Sc4PSeS2 in Cmmm by PET-OMat-S (machine-learned potential) → ΔE relative to the P2/m configuration -10.19 meV/atom
BaPtZn3 in Pm-3m by LDA+SOC → electronic DOS in a window of about ±0.2 eV centered on the Fermi energy 0.492 states/eV per atom
Co2Ni5SiGe3 in #156 by DFT (PBEsol) → ΔEf -0.3 eV per atom
TaGeAs in #129 by DFT (LDA) (remark: doubtful: it includes the strain energy of another functional's geometry) → ΔEf -0.4 eV per atom
SnCoIrV in #216, on the lattice of MnIrCoSn by DFT (PBEsol) → average nearest-neighbour interatomic distance 2.645 Å, average V-site bond length (8 nearest neighbors) 2.645 Å
BaCa3Pt6Cu2 in R3m by DFT (r2SCAN) → calculated band gap 0.0 eV
Al2RuTi in #216 by WC → calculated band gap 0.5 eV
LiNbRuGe in F-43m by GAM (remark: doubtful) → direction-averaged optical dielectric constant 26.51, static refractive index n(0) averaged over directions 5.149
UAs in #225 by hybrid DFT (HSE06) (remark: doubtful) → ΔEf -1.4 eV per atom [expt.: formation enthalpy -234.3 kJ/mol (298.15 K, National Bureau of Standards selected thermochemical value)]
1T-NbSe2 in #164 by GFN1-xTB (tight binding) → electronic DOS in a window of about ±0.2 eV centered on the Fermi energy 1.208 states/eV per atom, Fermi velocity averaged over the Fermi surface 2.062 10⁵ m/s
Ta3W2Nb4 in #164 by PET-OMat-S (machine-learned potential) → GH 29.21 GPa, VRH-averaged elastic modulus E 83.50 GPa, elastic constant C11 230.4 GPa, elastic constant C12 173.4 GPa, elastic constant C13 180.4 GPa, elastic constant C33 239.7 GPa
Hf6GeAs2 in #174 by DFT (PBEsol) → energy relative to the P-62m ordering with 50% unlike pairs 1.654 meV/atom